Simulation summary

Formula & Space group & System & Method & Remark & Net magnetic moment [μB per atom] & experiment \\
\hline
tetragonal InPt2Np2 & P4/mbm & (100) face, 11.4 Å thick & DFT-PBEsol & - & 1.52 & - \\
orthorhombic NiCoSi & Pnma & (110) face, 5.9 Å thick & DFT-r2SCAN & - & 0.50 & - \\
cubic FeBaO3 & - & - & DFT-r2SCAN & - & 0.80 & saturation moment per atom 0.7 μB (cubic perovskite, powder, in a saturating field, magnetisation) \\
MgCu2-type Co2La & - & - & DFT (LDA) & - & 0.37 & - \\
rhombohedral CoIr3 & R-3m & - & DFT-r2SCAN & - & 0.51 & - \\
cubic MnCrVGe & F-43m & (110) face, 4.1 Å thick & DFT-PBEsol & doubtful & 0.70 & - \\
orthorhombic MnNbTaB4 & Imm2 & (010) face, 8.0 Å thick & DFT-PBEsol & - & 0.27 & - \\
tetragonal Au2Ho & I4/mmm & - & PBEsol+SOC & - & 1.19 & - \\
triclinic Nb2CuO6 & P-1 & - & r2SCAN+D3(BJ) & not the ground state & 0.11 & - \\
Ti4VIr3 & I4/mmm & (100) surface, 6.5 Å film & DFT-PBEsol & - & 0.23 & - \\
tetragonal PdGdSb2 & P4/nmm & - & DFT-r2SCAN & - & 1.78 & - \\
cubic AlCuCoIr & F-43m & (110) face, 4.1 Å thick & optPBE-vdW & - & 0.45 & - \\